First-principles data

HSE gives Ca<sub>2</sub>AgCd (#123) (remark: doubtful) an average band velocity magnitude at E<sub>F</sub> of 6.645 10⁵ m/s.
r2SCAN+D3(BJ) gives ScZnRhO<sub>4</sub> (#74) (remark: doubtful) a static k value of 13.1.
r2SCAN+SOC gives BeZnPb<sub>2</sub>Sb<sub>3</sub>P (#1) a computed band gap E<sub>g</sub> of 0.00 eV.
DFT-LDA predicts that 3R-CuAlO<sub>2</sub> has a lowest ω<sub>opt</sub>(Γ) (< 0 if imaginary) of 159.1 cm-1, an average high-frequency dielectric constant of 5.695, an orientationally averaged refractive index in the long-wavelength limit of 2.386 and a n<sub>e</sub> − n<sub>o</sub> of -0.372. In the lab, it shows an electronic permittivity of 5.1 (single crystal, in the basal plane, fit to refractive-index dispersion from interference fringes).
GGA-PBEsol gives Nb<sub>2</sub>In (#139) (remark: without LO-TO splitting) a highest-frequency Γ mode without LO–TO splitting of 199 cm-1.
mBEEF gives SrCuH<sub>3</sub> (#36) a formation energy of -0.36 eV per atom.
PET-OMAD-S (machine-learned potential) gives Li<sub>2</sub>BaMg<sub>2</sub>Si<sub>2</sub> (#166) an average volume per atom of 21.9 Å³ per atom. In the lab, Li2BaMg2Si2 (R-3m) shows a volume of 22.52 Å³/atom (293 K, diffraction).
HSE predicts that AgLa<sub>2</sub> (#123) has an average volume per atom of 31.9 Å³ per atom.
optPBE-vdW predicts that Bi<sub>2</sub>TaNbO<sub>8</sub> (#3) has a formation energy of -2.40 eV per atom.
GGA-PBEsol gives In<sub>3</sub>Ga<sub>2</sub>Al<sub>2</sub>As<sub>7</sub> (#160) an elastic stiffness c44 of 29.35 GPa, a Poisson's ratio (Hill) of 0.275, an empirically estimated Vickers hardness of 5.037 GPa, a polycrystalline longitudinal elastic wave velocity v<sub>l</sub> of 4.615 km s⁻¹, a S-wave velocity of the polycrystalline material of 2.573 km s⁻¹ and an elastic-constant Debye temperature T<sub>D</sub> of 291.7 K.
GGA-PBEsol gives MgCN<sub>2</sub> (#166) an average volume per atom of 10.8 Å³ per atom.
PBEsol on HSE06 bands + SOC gives LiBSiS<sub>4</sub> (#82) a directionally averaged electron mobility at 300 K of 177.1 cm2/V·s, a μ<sub>e</sub> in the basal plane at 300 K of 159.9 cm2/V·s, a c-axis component of the electron mobility tensor at 300 K of 211.5 cm2/V·s, a hole mobility at 300 K averaged over x, y and z of 95.39 cm2/V·s, a hole mobility perpendicular to the c axis at 300 K of 82.65 cm2/V·s and a hole mobility along the c axis at 300 K of 120.9 cm2/V·s.
r2SCAN+SOC gives Cu2Si (P4/nmm) (on the lattice of Ni2Si) an electronic density of states near the Fermi level (within about 0.2 eV) of 0.266 states/eV per atom.
WC gives BaPtSn (P-6m2) an average volume per atom of 28.4 Å³ per atom.
MN12-SX gives cubic HgTe (#216) (-3% biaxial strain in the (001) plane) a computed band gap E<sub>g</sub> of 0.00 eV. Experiment gives unstrained HgTe (F-43m) a band gap of 0.0 eV (300 K).
HSE06+D3(BJ) predicts that MgBiSbF<sub>8</sub> (#8) has a computed minimum vertical band gap of 6.046 eV.
PET-OMAD-S (machine-learned potential) predicts that fcc Ti has an elastic stiffness c11 of 87.37 GPa, an elastic stiffness c12 of 103.5 GPa, an elastic stiffness c44 of 50.33 GPa and a largest normal-mode wavenumber at the simulation cell's Brillouin-zone center of 190.2 cm-1.
GFN1-xTB (tight binding) predicts that Si2CGe (P-4m2) (-1.5% uniaxial strain along [100], other dimensions held) has a strain energy E<sub>s</sub> of 2.967 meV per atom and a uniaxial stress (tension positive) of -3.853 GPa.
GGA-PBEsol gives Zr4GaC2S (P-6m2) an elastic stiffness c33 of 269.5 GPa, an elastic stiffness c44 of 116.7 GPa, a Poisson's ratio (Hill) of 0.212, a polycrystalline longitudinal elastic wave velocity v<sub>l</sub> of 6.825 km s⁻¹, a S-wave velocity of the polycrystalline material of 4.127 km s⁻¹ and an elastic-constant Debye temperature T<sub>D</sub> of 541.1 K.
GFN1-xTB (tight binding) predicts that 3R graphite (C) (-1.2% biaxial strain in the (0001) plane) has an average volume per atom of 8.4 Å³ per atom. Experiment gives unstrained C (R-3m) a volume of 8.74 Å³/atom (diffraction).
DFT-LDA predicts that CsInCl2 (R-3m) (remark: without LO-TO splitting) has a highest-frequency Γ mode without LO–TO splitting of 148 cm-1.
PET-OMAD-S (machine-learned potential) predicts that BeZnCd<sub>4</sub>Te<sub>6</sub> (#8) has a lowest ω<sub>opt</sub>(Γ) (< 0 if imaginary) of 31.94 cm-1.
r2SCAN+SOC predicts that LaY<sub>2</sub>Cu (#99) has an electronic density of states near the Fermi level (within about 0.2 eV) of 1.462 states/eV per atom.
HSE gives K3Na6As2P (Immm) (+1.5% biaxial strain in the (010) plane) a cell length a of 5.250 Å, a b-axis length of 7.228 Å, a c-axis length of 15.74 Å, a theoretical density of 2.425 g/cm3, a mean distance to the closest neighbouring atom of 3.156 Å and a shortest K–neighbor distance in the first coordination shell of 3.158 Å.